Simulation summary

Q: What does DFT-HSE06 give for the (100) surface of SrPtGa3 [I4mm] (6.5 Å film)?
A: The theoretical band gap is 0.00 eV.

Task: estimate the DFT-r2SCAN result for CaGa$_2$Al$_2$ (100) [P4/nmm] (slab thickness = 6.4 Å).
Answer: theoretical band gap 0.00 eV

Task: estimate the DFT-HSE06 result for MoPd$_2$ (100) [Cmcm] (slab thickness = 16.4 Å).
Answer: theoretical band gap 0.00 eV

Task: estimate the HSEsol result for Mg$_2$Ni$_3$As (10-10) [P6$_3$/mmc] (slab thickness = 8.6 Å).
Answer: theoretical band gap 0.00 eV

Q: What does DFT-HSE06 give for a (100) thin film of BaAgCuSb$_2$ (around 7 Å in thickness, indices relative to the ordered structure's axes, outermost Cu exchanged for Co)?
A: The theoretical band gap is 0.00 eV.

Q: What does DFT-r2SCAN give for Rb$_2$LiAlH$_6$ (110) [Fm-3m] (slab thickness = 5.6 Å)?
A: The theoretical band gap is 2.77 eV.

When MgZn2O3 (alloy, P63mc) is measured, the band gap is 3.99 eV (film, optical transmission).
Task: estimate the DFT-PBEsol result for MgZn$_2$O$_3$ (11-20) [P-3m1] (slab thickness = 6.0 Å).
Answer: theoretical band gap 0.67 eV

Task: estimate the DFT-r2SCAN result for a (010) film of Mg2Zn3Al2 (about 10 Å thick (on the ordered crystal's own axes), with Cd for the outermost Mg).
Answer: theoretical band gap 0.00 eV

Q: What does HSE12s give for In3Al2N2P3 [Imm2]?
A: The theoretical band gap is 1.03 eV.

Task: estimate the DFT-r2SCAN result for Cs$_2$GeF$_2$Br$_2$Cl$_2$ [Fmmm].
Answer: theoretical band gap 2.91 eV

Task: estimate the DFT-HSE06 result for Y$_2$ZnSn (100) [P2$_1$/m] (slab thickness = 11.2 Å).
Answer: theoretical band gap 0.00 eV

Experiment gives bulk TaSe2 (2H, P63/mmc) a band gap of 0 eV (a metal, no gap).
Task: estimate the HSEsol result for a two-dimensional (2D) nanosheet of TaSe$_2$ [R-3m] (1-layer).
Answer: theoretical band gap 0.00 eV

Q: What does HISS give for V$_2$ZnN (10-10) [P6$_3$/mmc] (slab thickness = 12.4 Å)?
A: The theoretical band gap is 0.00 eV.

Q: What does PBEsol+SOC give for YFeGe [I4/mmm]?
A: The theoretical band gap is 0.00 eV.

Measurements on bulk CaTaNO2 (alloy, Pnma) find a band gap of 2.6 eV.
Q: What does HSEsol give for the (100) face of tetragonal CaTaNO2 [I4/mcm] (10.9 Å thick film)?
A: The theoretical band gap is 2.78 eV.

Task: estimate the DFT-HSE06 result for Pb$_3$CdS$_2$Se$_2$ (11-20) [R-3m] (slab thickness = 10.4 Å).
Answer: theoretical band gap 1.15 eV